Calculated properties

GdRh2 in Fd-3m by optB88-vdW => magnetic moment per atom 2.32 μ_B/atom [expt.: saturation moment per atom = 2.343 μB (magnetisation in fields up to 50 kOe)]
zinc-blende CuCl in F-43m by PBE0 => cell volume per atom 20.1 Å³ per atom [expt.: volume = 19.90 Å³/atom (diffraction)]
AlTi₂C MAX phase by revPBE (remark: the same as without the splitting, since it is a metal in revPBE) => highest zone-centre mode frequency (LO/TO splitting included) 632 1/cm
vacancy-ordered double perovskite cesium tellurium iodide by DFT (r2SCAN) => cell volume per atom 46.9 Å³ per atom
cubic lithium hydride in Fm-3m by vdW-DF2 => isotropic shear modulus 38.3 GPa, isotropic Young's modulus 84.0 GPa, ν_iso 0.0952, C11 66.2 GPa, C12 18.7 GPa, C13 18.7 GPa [expt.: shear modulus = 36.5 GPa (polycrystal, 298 K, 7Li isotope, Voigt average of single-crystal constants, ultrasound), Young's modulus = 78.1 GPa (polycrystal, 298 K, 6Li isotope, ultrasound), Poisson's ratio = 0.089 (polycrystal, 298 K, 7Li isotope, Voigt average of single-crystal constants, ultrasound), C11 = 67.2 GPa (B1, single crystal, 298 K), C12 = 14.8 GPa (NaCl type, single crystal, 298 K, 7Li isotope, ultrasonic)]
CoP in Pnma by r2SCAN, Reuss's bound at 300 K => bulk elastic modulus 187 GPa
orthoferrite TmFeO₃ by r2SCAN0 => lattice parameter a 5.520 Å, b-axis length 7.526 Å, lattice constant c 5.183 Å [expt.: a = 5.576, b = 7.584, c = 5.251 Å (diffraction, on the paper's own axes)]
wurtzite zinc oxide in P6₃mc by hybrid DFT (HSE06) => calculated smallest direct band-gap energy E_g,dir 2.49 eV [expt.: band gap = 3.3 eV (adamantine, 300 K)]
triclinic K₂Mn(SO₄)₂·2H₂O in P-1, on the r2SCAN+U structure by LC-ωPBE => calculated VBM–CBM gap 11.50 eV
rock-salt LaP in Fm-3m by LAK => E_form -1.78 eV per atom [expt.: formation enthalpy = -72.2 kcal/mol, or -1.57 eV/atom (NaCl type)]
monoclinic In₂Li₂SiSe₆ in Cc, on the r2SCAN+rVV10 structure by QSGW => calculated smallest direct band-gap energy E_g,dir 3.49 eV [expt.: band gap = 2.54 eV (powder)]
Ba(IO3)2·H2O in C2/c by vdW-DF-cx => lattice parameter a 13.130 Å, b-axis length 7.879 Å, lattice constant c 9.058 Å, β angle 131.83 deg [expt.: b = 7.981 Å (single crystal, 295 K, single-crystal X-ray diffraction, on the paper's own axes)]
B2 thallium bromide by r2SCAN0 (remark: of the electrons alone, at long wavelengths) => refractive index 2.24, birefringence 0.000 [expt.: refractive index = 2.418 (cubic, at 589 nm)]
CaWO4 in I41/a by hybrid DFT (HSE06) (remark: the highest of several in any direction) => longitudinal optical phonon frequency at the Γ point 921 1/cm
orthorhombic Pb₂V₃O₁₈Se₅ in Pnma by r2SCANh (remark: in its own antiferromagnetic order) => magnetic moment per atom 0.00 μ_B/atom
magnetite (iron(II,III) oxide) in Fd-3m by revPBE+D3 (remark: D3 may have made this false) => magnetic moment per atom 0.57 μ_B/atom [expt.: saturation moment per atom = 0.586 μB (inverse spinel, low temperature)]
hexagonal close-packed osmium by DFT (r2SCAN) => E_coh 8.04 eV per atom [expt.: cohesive energy = 8.17 eV per atom (0 K)]
spinel-type potassium tetracyanomercurate by rVV10 => C33 23.0 GPa, C44 1.2 GPa, C66 1.2 GPa
Tl2CeP2S7 in P21/c by DFT (PBEsol) => lattice parameter a 9.408 Å, lattice constant c 20.315 Å, β angle 108.92 deg
KAg2SbS4 in I-42m by HSE06+D3 => cell volume per atom 23.9 Å³ per atom [expt.: volume = 25.01 Å³/atom (diffraction)]
stibnite Sb2S3 in Pnma by DFT (PBE) (remark: the highest of several in any direction) => longitudinal optical phonon frequency at the Γ point 331 1/cm
celestine (strontium sulfate) by DFT (r2SCAN) => calculated smallest direct band-gap energy E_g,dir 7.05 eV
cotunnite-type strontium hydride in Pnma by BLYP => cell volume per atom 15.5 Å³ per atom [expt.: volume = 14.93 Å³/atom (293 K, diffraction)]
cubic Al₂Mn₃Si₃O₁₂ in Ia-3d by AM05 => cell volume per atom 9.8 Å³ per atom [expt.: volume = 9.83 Å³/atom (293 K, diffraction)]
skutterudite cobalt triphosphide by hybrid DFT (HSE06) => isotropic shear modulus 134 GPa, isotropic Young's modulus 315 GPa, ν_iso 0.172, C11 350 GPa, C12 64.5 GPa, C13 64.5 GPa
L12 Rh₃Sc by optB86b-vdW => lattice parameter a 3.896 Å [expt.: a = 3.898 Å (ordered Cu3Au type)]
zircon-type holmium orthovanadate by vdW-DF2 => cell volume per atom 14.1 Å³ per atom [expt.: volume = 13.30 Å³/atom (diffraction)]
orthorhombic Re₃B in Cmcm by DFT-LDA => cell volume per atom 12.0 Å³ per atom [expt.: volume = 12.21 Å³/atom (diffraction)]
tetragonal trinickel phosphide by hybrid DFT (HSE06) => spin magnetic moment of Ni 0.82 Bohr magnetons
C16 NiZr₂ in I4/mcm by DFT (r2SCAN) => cell volume per atom 18.3 Å³ per atom [expt.: volume = 18.32 Å³/atom (diffraction)]
L12 Pd₃Lu by HSEsol => lattice parameter a 4.016 Å [expt.: a = 4.029 Å (diffraction)]
monoclinic Nb₂K₃AsSe₁₁ in Cc by MS2 => cell volume per atom 28.6 Å³ per atom [expt.: volume = 27.76 Å³/atom (diffraction)]